DFT-PBEsol predicts that Na4InVO6 in Cm (remark: doubtful) has an effective mass of electrons of 0.99 m_e.

DFT (LDA) gives an O_F center in tetragonal CaFCl in P4/nmm (under +0.75% of biaxial strain in the (001) plane, 25% O) a lattice parameter a of 3.808 Å, a unit-cell edge length c of 6.571 Å, an average distance from the dopant site to its 4 nearest neighbors of 2.268 Å and an atomic volume change ΔΩ/Ω_0 of -0.261 %.

DFT-PBE predicts that a neutral O vacancy (next to 2 Nb and 1 Ta) in TaNbO5 in Pm (28-atom cell, from the pure elements) (remark: doubtful: it includes the strain energy of another functional's geometry) has an E_f of 5.19 eV.

DFT-PBEsol gives tetragonal ordered Cs0.5Rb0.5H in P4/mmm an average ε_∞ of 3.126.

DFT-PBEsol predicts that Ni12Al2BiSb in Fmm2 has a mean density of states in a window of roughly ±0.4 eV centred on E_F of 0.805 states/eV per atom.

DFT-PBE gives a neutral Hg_i center in cubic CsHg2 in Fd-3m (24-atom cell) (remark: doubtful) a mean density of states in a window of roughly ±0.4 eV centred on E_F of 0.656 states/eV per atom.

revPBE predicts that a thin film exposing the (100) face of MgFeF4 (about 10 Å thick ({110} on the underlying tetragonal axes), with Cl for the outermost F) has an electron work function of 5.75 eV.

PW91 gives the trigonal CdHgZnSe3 (11-20) surface in P3m1 (4.2 Å film) an ionization potential of 5.66 eV.

DFT-PBE gives an As_Se center in orthorhombic ordered PbS0.5Se0.5 in Pmmn (1 in 8) a computed E_gap (HOMO-LUMO) of 0.000 eV and a computed largest gap near E_F of 0.224 eV. In experiments on undoped PbS0.5Se0.5 (alloy, Fm-3m), the band gap is 0.33 eV (300 K).

DFT-PBEsol predicts that cubic CaMgCo4S8 in F-43m (remark: doubtful) has a m_h* (harmonic average over directions) of 1.722 m_e.

DFT-PBE predicts that the tetragonal YInN2 (001) surface in I4_1/amd (9.3 Å film) (remark: doubtful: it includes the strain energy of another functional's geometry) has a specific surface energy of 0.86 J/m^2.

DFT (LDA) predicts that the rhombohedral ordered Ga0.8Al0.2P (11-20) surface in R3m (7.6 Å film) has an ionization potential of 5.59 eV.

DFT-r2SCAN gives the tetragonal Zr2CN (110) surface in P4/mmm (9.2 Å film) an electron work function of 2.92 eV.

vdW-DF-cx predicts that the tetragonal NiRu (110) surface in P4/mmm (7.2 Å film) has a computed E_g of 0.00 eV.

DFT (LDA) predicts that W substituting for I in LiIO3 in P3 (1 in 6) (remark: doubtful: it includes the strain energy of another functional's geometry) has a substitution energy of -5.29 eV.

r2SCAN+rVV10 gives a two-dimensional crystal of monoclinic MnPS3 in C2/m (1 layer) (remark: not the ground state) an E_vac − E_CBM of 4.84 eV.